According to HSE12, AgAuMo16 [C2/m] (ε_[100] = -0.8%, uniaxial) has a DOS within ~0.4 eV of EF of 0.594 states/eV per atom.
According to DFT (r2SCAN), Lu2Os2O7 [Fd-3m] has a DOS within ~0.4 eV of EF of 0.234 states/eV per atom, a near-EF spin polarization of -91.34 % and a highest spin moment of any atom of 1.658 Bohr magnetons.
According to BEEF-vdW, AgCaMgSr [Cm] has a DOS within ~0.4 eV of EF of 0.769 states/eV per atom.
According to MS-B86bl, Mo2NbW5 [P4/mmm] has a DOS within ~0.4 eV of EF of 0.447 states/eV per atom.
At the hybrid DFT (HSE06) level, Pt3SnY3 [Cmcm] shows a DOS within ~0.4 eV of EF of 0.503 states/eV per atom.
At the hybrid DFT (HSE06) level, Ni2Si [Pnma] (-0.75% biaxial strain in the (100) plane) shows a DOS within ~0.4 eV of EF of 0.256 states/eV per atom, an E(ε) − E(0) of 0.955 meV per atom and a ⟨σ∥⟩ (tension positive) of -2.107 GPa.
At the DFT (PBEsol) level, Al3Cu10Ni [P3m1] (under 12 GPa) (remark: doubtful) shows a DOS within ~0.4 eV of EF of 0.385 states/eV per atom.
At the DFT (PBEsol) level, Cd7Ir3 [Im-3m] (ε_biax = -1.5% in the (111) plane) shows a DOS within ~0.4 eV of EF of 0.501 states/eV per atom, an E(ε) − E(0) of 2.105 meV per atom and a ⟨σ∥⟩ (tension positive) of -1.213 GPa.
According to EV93, AgFe2Ga3 [P4/mmm] (FM spin arrangement) has a DOS within ~0.4 eV of EF of 0.764 states/eV per atom, a near-EF spin polarization of -42.93 % and a highest spin moment of any atom of 0.486 Bohr magnetons.
At the SCAN+rVV10 level, Sb5GaP5As [Pmm2] shows a DOS within ~0.4 eV of EF of 0.352 states/eV per atom.
According to DFT (PBEsol), In3NiSc4 [P4/mmm] (AFM stacking of FM (110) layers) has a DOS within ~0.4 eV of EF of 0.776 states/eV per atom, a highest spin moment of any atom of 0.000 Bohr magnetons and an energy with respect to the ferromagnetically initialized state of 1.17 meV per Ni atom.
At the OFR2 level, Al2CuIr2Ni [P4mm] shows a DOS within ~0.4 eV of EF of 0.533 states/eV per atom.
At the DFT (PBEsol) level, Ir4Ni [C2/m] (under 8 GPa) shows a DOS within ~0.4 eV of EF of 1.105 states/eV per atom.
According to DFT (PBEsol), spinel cobalt ferrite (remark: doubtful: two programs disagree under PBEsol) has a DOS within ~0.4 eV of EF of 0.802 states/eV per atom and a near-EF spin polarization of -93.22 %.
At the rev-vdW-DF2 level, ZrW2MoSe3S5 [Pm] (-0.5% uniaxial strain along [100]) shows a DOS within ~0.4 eV of EF of 0.316 states/eV per atom, an E(ε) − E(0) of 0.284 meV per atom and an applied uniaxial stress (σ > 0 for tension) of -0.841 GPa.
According to GFN1-xTB (tight binding), Mo4Se10Ta [P1] (under 4.5 GPa) has a DOS within ~0.4 eV of EF of 0.592 states/eV per atom.
At the DFT (r2SCAN) level, Se7Sr3V2 [I4/mmm] shows a DOS within ~0.4 eV of EF of 0.560 states/eV per atom, a near-EF spin polarization of 69.83 % and a highest spin moment of any atom of 1.474 Bohr magnetons.
According to DFT (r2SCAN), Pb6Si5Sn3 [R3m] has a DOS within ~0.4 eV of EF of 0.211 states/eV per atom.
In the lab, unstrained KCoF3 (P4/mmm) shows an ordered moment of 3.33 μB (powder, for Co, neutron diffraction). At the DFT (LDA) level, KCoF3 (potassium cobalt fluoride) [P4/mmm] (ε_[001] = -0.75%, uniaxial) shows a DOS within ~0.4 eV of EF of 0.721 states/eV per atom and a highest spin moment of any atom of 2.567 Bohr magnetons.
According to DFT (PBEsol), MgNi6ScTi4 [I4/mmm] (ε_[110] = -1.6%, uniaxial) has a DOS within ~0.4 eV of EF of 1.044 states/eV per atom, an E(ε) − E(0) of 1.022 meV per atom and an applied uniaxial stress (σ > 0 for tension) of -1.408 GPa.
At the MGGAC level, Pt5Yb [Cm] shows a DOS within ~0.4 eV of EF of 0.800 states/eV per atom.
According to DFT (PBEsol), bismuth iridate pyrochlore (uniaxial [111] strain of +1.6%, laterally clamped) has a DOS within ~0.4 eV of EF of 0.348 states/eV per atom, an E(ε) − E(0) of 2.850 meV per atom and an applied uniaxial stress (σ > 0 for tension) of 4.997 GPa.
At the BLYP level, Al4Co5NiTi2 [I4/mmm] (ε_[001] = +1.5%, uniaxial) shows a DOS within ~0.4 eV of EF of 0.693 states/eV per atom.
According to DFT (LDA), Ir3O8Si [Immm] has a DOS within ~0.4 eV of EF of 0.394 states/eV per atom.